First-principles data

[HSE06+D3(BJ)] 1T-vanadium disulfide, at 4.5 GPa: mean density of states in a window of roughly ±0.2 eV centred on E_F = 0.474 states/eV per atom, mean magnitude of the group velocity on the Fermi surface = 5.808 10⁵ m/s
[TASK] C2CdN2Se2 (P2_1/c): electron band mass = 1.24 m0
[DFT-PBEsol] Zr2Ti4GeAs2 (Amm2), at 1.5 GPa: mean density of states in a window of roughly ±0.2 eV centred on E_F = 0.577 states/eV per atom
[DFT-r2SCAN] CaMgPH (R-3m), +2% equibiaxial strain in (0001): average volume per atom = 19.1 Å³/atom
[DFT-r2SCAN] Cd3ZnS3Se (R3m): mean density of states in a window of roughly ±0.2 eV centred on E_F = 0.052 states/eV per atom
[SevenNet-l3i5 (machine-learned potential)] B20 RhGe (P213): formation energy from the elements = -0.53 eV atom⁻¹; vs experiment: RhGe (Pnma): formation enthalpy = -113.8 kJ/mol (direct synthesis calorimetry)
[HSE12] TiNi5Cu2 (I4/mmm), -1.6% equibiaxial strain in (001): average volume per atom = 11.1 Å³/atom
[DFT-HSE06] GaTaO4 (gallium tantalate) (P-42_1m): ΔE relative to the Cmmm configuration = 3.029 meV atom⁻¹
[DFT-r2SCAN] AuCoS2 (R-3m): bulk elastic modulus = 117 GPa
[DFT-PBEsol] Co2AgCu (P4mm): formation energy from the elements = 0.20 eV atom⁻¹
[DFT-PBEsol] MnAlPb (P4/nmm): mean density of states in a window of roughly ±0.2 eV centred on E_F = 0.504 states/eV per atom, spin polarization ratio near the Fermi energy = 13.39 %, arithmetic mean of the Voigt and Reuss shear moduli = 48.11 GPa, VRH Young's modulus = 120.0 GPa, C11 = 133.6 GPa, C12 = 65.44 GPa
[DFT-r2SCAN] Sc2MoO6 (I-42m): direction-averaged hole mass m_h (harmonic mean) = 1.891 m0